First-principles data

Within SevenNet-l3i5 (machine-learned potential), CdMgS2 [P3m1] (remark: without LO-TO splitting) is found to have an ω_max(Γ) of 306 cm^-1.
Within DFT-r2SCAN, SmPd2Ga2 [I4/mmm] is found to have a total magnetic moment per atom of 1.20 μB per atom.
Experiment gives FeB (Pnma) a density of 6.75 g/cm³ and a = 5.493 Å (polycrystal, XRD, on the paper's own axes). β-iron monoboride [No. 62] was studied in DFT-PBE (remark: doubtful), where its ρ_calc equals 6.760 g/cm³, its average nearest-neighbor distance equals 1.993 Å, its a-axis length equals 4.633 Å, its unit-cell parameter b equals 2.553 Å, its c-axis lattice parameter equals 5.537 Å and its mean distance between the boron site and the 8 closest atoms equals 2.073 Å.
SrYIr4C4 [F222] (at 2 GPa) was studied in DFT-PBEsol, where its d_max from Ir to its first coordination shell equals 2.185 Å and its volume change equals -0.934 %.
As measured, unstrained CoSi2 (Fm-3m) has a volume of 12.87 Å³/atom (diffraction). Within GFN1-xTB (tight binding), fluorite-type cobalt disilicide [No. 225] (under uniaxial strain of +2.4% in the [111] direction) is found to have a V/N of 13.8 Å^3/atom.
ordered PdGe0.25Si0.75 [No. 146] was studied in TPSS (remark: doubtful: it includes the strain energy of another functional's geometry), where its E_f equals -0.39 eV per atom.
Within DFT-PBEsol, Ge2ZrSiO6 [No. 25] (same cell size and shape as Ge2ZrTiO6) is found to have an electron effective mass m* of 0.41 m₀.
Within PBE+D3(BJ), InGa2Al2As5 [No. 119] (under biaxial strain of +1% in the (001) plane) is found to have a calculated E_gap of 0.60 eV.
Within DFT (LDA), CuAu-ordered Ga0.5Al0.5N (remark: doubtful: it includes the strain energy of another functional's geometry) is found to have a ΔE relative to Pmn21 of 10.34 meV per atom.
Experiment gives InGaO3 (P63/mmc) a volume of 11.42 Å³/atom (diffraction). InGaO3 [No. 12] was studied in SevenNet-0 (machine-learned potential), where its V/N equals 12.1 Å^3/atom.
Zr3GeO8 [No. 47] (under uniaxial strain of +2% in the [010] direction) was studied in DFT-r2SCAN, where its harmonic average of the effective mass of holes over crystal directions equals 2.145 m₀, its strain energy E_s equals 5.045 meV per atom and its stress along the uniaxial loading direction (positive for tension) equals 6.903 GPa.
gallium phosphide (same cell size and shape as AlP) was studied in DFT-PBEsol, where its average nearest-neighbor distance equals 2.369 Å and its mean distance between the gallium site and the 4 closest atoms equals 2.369 Å.
Within DFT-PBEsol, NbTiO4 [No. 123] (under uniaxial strain of +0.8% in the [001] direction) is found to have a total magnetic moment per atom of 0.16 μB per atom.
Within SCAN, TiTaRu2 [P4/mmm] (+1% uniaxial strain along [001]) is found to have a V/N of 14.8 Å^3/atom.
Within DFT-r2SCAN, InAlPSb [Pmm2] (remark: doubtful: it includes the strain energy of another functional's geometry) is found to have an E_f of -0.34 eV per atom.
In experiments on CaFCl (P4/nmm), the volume is 17.23 Å³/atom (diffraction). rorisite (CaFCl) [P4/nmm] was studied in MACE-MPA-0 (machine-learned potential), where its V/N equals 17.4 Å^3/atom.
BaSrTi2O6 [P4/mmm] (-1% biaxial strain in the (110) plane) was studied in rigid-ion Morse (force field), where its V/N equals 12.3 Å^3/atom.
Within PBE+D3(BJ), ScSb3Se2Te4 [No. 6] is found to have a V/N of 29.0 Å^3/atom.
La2Se2HI [No. 25] was studied in HSE06@PBE, where its calculated E_g^dir equals 1.320 eV.
K2PbSnICl5 [No. 47] was studied in DFT-PBE, where its harmonic average of the effective mass of holes over crystal directions equals 0.145 m₀.
pyrochlore lutetium hafnate was studied in DFT-PBE (remark: doubtful), where its harmonic average of the effective mass of holes over crystal directions equals 0.778 m₀.
Within DFT-PBE, NiAs-type chromium antimonide (remark: doubtful) is found to have an average Fermi velocity of 4.411 10⁵ m/s.
Within rev-vdW-DF2, Ga2SbCl [P-6m2] is found to have a ρ_calc of 4.306 g/cm³, an average nearest-neighbor distance of 2.620 Å, an a-axis length of 3.662 Å, a c-axis lattice parameter of 19.70 Å and a mean distance between the antimony site and the 3 closest atoms of 2.744 Å.
Within DFT-PBEsol, Al4PAs2Sb [Pm] is found to have a ρ_calc of 3.594 g/cm³ and an average nearest-neighbor distance of 2.447 Å.